{"compound": "Sc3GaN4", "space_group": "R-3m", "method": "HSE06 hybrid DFT", "calculated minimum direct band gap [eV]": 2.716}
{"compound": "Al3Cu2Ir", "space_group": "P-3m1", "method": "PET-MAD-S 1.6 (machine-learned potential)", "isotropic shear modulus μ (Hill approximation) [GPa]": 63.67, "Hill Young's modulus E_H [GPa]": 166.8, "elastic tensor component C11 [GPa]": 258.9, "elastic tensor component C12 [GPa]": 108.1, "elastic tensor component C13 [GPa]": 68.46, "elastic tensor component C33 [GPa]": 309.5}
{"compound": "Sn2Ge3SeTe4", "space_group": "R3m", "method": "TASK", "calculated minimum direct band gap [eV]": 0.944}
{"compound": "Cr3Si-type AlMo3", "method": "MACE-MPA-0 (machine-learned potential)", "formation enthalpy [eV atom⁻¹]": -0.24}
{"compound": "Al2GaP3", "space_group": "C222_1", "method": "r2SCAN meta-GGA", "formation enthalpy [eV atom⁻¹]": -0.67}
{"compound": "Ga2In2S5Se", "space_group": "C2", "system": "ε = -4.5% along [100], all other strain components zero", "method": "MACE-MPA-0 (machine-learned potential)", "strain energy E_s [meV atom⁻¹]": 17.07, "tension-positive uniaxial stress [GPa]": -6.014}
{"compound": "Al3Co4Fe", "space_group": "P4/mmm", "method": "DFT (PBEsol)", "elastic tensor component C13 [GPa]": 155.6, "elastic tensor component C33 [GPa]": 274.8, "elastic tensor component C44 [GPa]": 151.7, "largest local magnetic moment (spin contribution) [μ_B]": 2.808, "Poisson's ratio from the Hill-averaged bulk and shear moduli": 0.265, "longitudinal wave velocity of the polycrystalline aggregate [km/s]": 7.079}
{"compound": "WHfN2", "space_group": "P-6m2", "method": "r2SCAN meta-GGA", "mean density of states in a window of roughly ±0.4 eV centred on E_F [states/eV per atom]": 0.396}
{"compound": "inverse Heusler GaFeMn2", "space_group": "F-43m", "system": "ε_biax = -1% in the (001) plane", "experimental value": "unstrained GaFeMn2 (tetragonal Heusler (D0_22-type), I4/mmm): saturation moment per atom = 0.1775 μB (5 K, magnetometry)", "method": "PBEsol+SOC", "magnetization M [μB per atom]": 1.50}
{"compound": "MgCa3", "space_group": "Pm-3m", "method": "PET-OMat-S (machine-learned potential)", "volume per atom [Å³/atom]": 36.2}
{"compound": "Zn2Ag4Ca", "space_group": "I4/mmm", "method": "MACE-MPA-0 (machine-learned potential)", "formation enthalpy [eV atom⁻¹]": -0.20}
{"compound": "SnSrO3", "space_group": "Cmcm", "method": "r2SCAN+rVV10", "formation enthalpy [eV atom⁻¹]": -2.50}
{"compound": "Fe2RhAu", "space_group": "C2/m", "method": "HSE06 hybrid DFT", "mean density of states in a window of roughly ±0.4 eV centred on E_F [states/eV per atom]": 0.434, "spin polarization near the Fermi level [%]": -58.68}
{"compound": "Zn2CdMgS4", "space_group": "R3m", "system": "under uniaxial strain of -2.4% in the [11-20] direction", "method": "r2SCAN meta-GGA", "volume per atom [Å³/atom]": 21.5}
{"compound": "VB3", "space_group": "R-3m", "method": "DFT (PBEsol)", "mean density of states in a window of roughly ±0.2 eV centred on E_F [states/eV per atom]": 0.248, "isotropic shear modulus μ (Hill approximation) [GPa]": 181.4, "Hill Young's modulus E_H [GPa]": 437.6, "elastic tensor component C11 [GPa]": 585.5, "elastic tensor component C12 [GPa]": 123.1, "elastic tensor component C13 [GPa]": 172.8}
{"compound": "CuAl2-type In2Cu", "space_group": "I4/mcm", "method": "HSE06 hybrid DFT", "formation enthalpy [eV atom⁻¹]": -0.05}
{"compound": "Au2K2RbCsP2", "space_group": "Pm", "method": "PET-OMat-S (machine-learned potential)", "formation enthalpy [eV atom⁻¹]": -0.48}
{"compound": "GaIn3As4", "space_group": "Pmm2", "experimental value": "GaIn3As4 (alloy, F-43m): band gap = 0.57 eV (13 K, photoluminescence)", "method": "HISS+SOC", "calculated band gap [eV]": 0.69}
{"compound": "NaRbSe", "space_group": "P4/nmm", "method": "AM05", "formation enthalpy [eV atom⁻¹]": -1.18}
{"compound": "Ca2Rh3Mg", "space_group": "R-3m", "method": "r2SCAN meta-GGA", "remark": "doubtful: the average over energy may be far from the value at the Fermi level itself, and can even change the other way", "mean density of states in a window of roughly ±0.4 eV centred on E_F [states/eV per atom]": 0.819}
{"compound": "Pb2CdS2Se", "space_group": "P-3m1", "system": "at 2 GPa", "method": "r2SCAN meta-GGA", "lattice parameter along the a axis [Å]": 4.105, "c lattice constant [Å]": 10.09, "crystallographic density D_x [g/cc]": 7.559, "average nearest-neighbour interatomic distance [Å]": 2.868, "shortest Cd–neighbor distance in the first coordination shell [Å]": 2.766, "maximum distance from Cd to its first-shell neighbors [Å]": 2.766}
{"compound": "SnCr2MgO6", "space_group": "R3", "system": "lattice parameters set to MnCr2SnO6 values", "method": "r2SCAN+rVV10", "magnetization M [μB per atom]": 0.60}
{"compound": "hexagonal ZnSe", "experimental value": "ZnSe (F-43m): cohesive energy = 124.5 kcal/mol", "method": "AFQMC", "cohesive energy [eV atom⁻¹]": 2.882}
{"compound": "La3Ge", "space_group": "Pm-3m", "method": "HSE06 hybrid DFT", "mean density of states in a window of roughly ±0.2 eV centred on E_F [states/eV per atom]": 1.001}
{"compound": "MoNaLiO4", "space_group": "I-4", "method": "DFT (PBEsol)", "lowest optical-branch frequency at the BZ center (negative for an imaginary mode) [cm-1]": 127.1, "one-third of the trace of the high-frequency dielectric tensor": 2.584, "zero-frequency electronic refractive index (directional average)": 1.608, "birefringence Δn (n_e − n_o)": 0.041}
{"compound": "In5N4P", "space_group": "R3m", "system": "P = 10 GPa", "method": "DFT (PBEsol)", "mean density of states in a window of roughly ±0.2 eV centred on E_F [states/eV per atom]": 0.060}
{"compound": "Cu2Ba2STeSe", "space_group": "Cm", "method": "DFT (PBEsol)", "formation enthalpy [eV atom⁻¹]": -1.18}
{"compound": "IrNaS2", "space_group": "R-3m", "method": "DFT-LDA", "formation enthalpy [eV atom⁻¹]": -0.87}
{"compound": "RbBrF", "space_group": "I4/mmm", "method": "AM05", "hole eff. mass (directional harmonic avg.) [mₑ]": 2.301}
{"compound": "Hf2InC", "space_group": "R3m", "method": "r2SCAN meta-GGA", "volume per atom [Å³/atom]": 17.6}
{"compound": "Ca4SeTe3", "space_group": "Cmmm", "system": "under uniaxial strain of +3% in the [010] direction", "method": "r2SCAN+SOC", "calculated band gap [eV]": 1.76}
{"compound": "In4PAsBi2", "space_group": "P-42m", "method": "SG4", "formation enthalpy [eV atom⁻¹]": 0.04}